## ReMo₃S₅Se₃ [Pm], +1.5% equibiaxial strain in (001), other strain components zero
optB86b-vdW results
computed bandgap: 0.00 eV

## Zn₂MgO₃ [Cm], +1.6% (001) biaxial strain
PBE+D4 results
computed bandgap: 1.51 eV
experiment: Zn2MgO3 (alloy, P63mc): band gap 3.99 eV (film, optical transmission)

## cubic LaAlO3 [Pm-3m], -2.4% biaxial strain in the (111) plane
PBEsol results
computed bandgap: 3.40 eV
experiment: unstrained LaAlO3 (R-3c): band gap 5.6 eV (single crystal, optical measurement)

## SnCdAu₃ [P3m1], [112̄0]–[0001] shear strain: +1.2%
LDA results
computed bandgap: 0.00 eV

## rock-salt caesium chloride, under an applied pressure of 6 GPa
GW (G0W0@LDA) results
computed bandgap: 7.31 eV
experiment: CsCl (Pm-3m) at ambient pressure: band gap 8.3 eV

## CdPbS₂ [P3m1], under an applied pressure of 2 GPa
PBE results
computed bandgap: 1.15 eV

## ordered In₀.₅Ga₀.₅AlO₃ [Cm], uniaxial [100] strain of -1%
HSE06@PBE results
computed bandgap: 4.40 eV

## Ba₂LaCu₃O₇ (LaBCO) [Pmmm], under an applied pressure of 10 GPa
LDA results
computed bandgap: 0.00 eV

## AlBiSc₂O₆ [R3], uniaxial [0001] strain of +2%
PBE0 results
computed bandgap: 4.42 eV

## NiCo₃Si₈ [R3̄m], -3% equibiaxial strain in (0001), other strain components zero
LDA results
computed bandgap: 0.00 eV

## Ga₄N₃Cl₃, sheet, uniaxial strain of -1% parallel to the shortest primitive vector
HSE06@PBE results
computed bandgap: 3.73 eV

## rock-salt BaS [Fm-3m], at 2 GPa
HSE06 results
computed bandgap: 3.11 eV
experiment: BaS (Fm-3m) at ambient pressure: band gap 3.78 eV

## 3C-carborundum
RPBE results
computed bandgap: 1.61 eV
experiment: band gap 2.3 eV (β, sphalerite, 298 K)

## ordered WSe₁.₂₅Te₀.₇₅ [P3m1], -1.5% uniaxial deformation along [11̄00], cell otherwise fixed
HSE06 results
computed bandgap: 1.04 eV

## SnCSe₄ [C2/m]
HSE06 results
computed bandgap: 0.00 eV

## Sn₃Sr₂BaO₉ [P4/mmm], -1.6% (001) biaxial strain
PBEsol results
computed bandgap: 1.38 eV

## NaBiF6 [Fm-3m], on the lattice of NaSbF6
HSE06 results
computed bandgap: 5.07 eV

## W3MoSe8 [Imm2]
HSE06 results
computed bandgap: 1.33 eV

## Al2SeS [R3m]
PBE0@PBE results
computed bandgap: 2.66 eV

## orthorhombic plumbous fluoride
HSE06@PBE results
computed bandgap: 5.51 eV
experiment: PbF2 (CaF2 type, Fm-3m): band gap 5.0 eV (approximate)

## Ti2NP [R-3m]
rev-vdW-DF2 results
computed bandgap: 0.00 eV

## stannite InZn₂CuSe₄, under an applied pressure of 1 GPa
HSE06 results
computed bandgap: 1.35 eV

## GeSi2N4 [Cc], +0.5% biaxial strain in the (010) plane
HSE06@PBE results
computed bandgap: 4.52 eV

## CuAlCl₄ (cuprous tetrachloroaluminate) [P4̄2c]
HSE06 results
computed bandgap: 4.52 eV
experiment: optical gap 4.3 eV (powder, diffuse reflectance edge)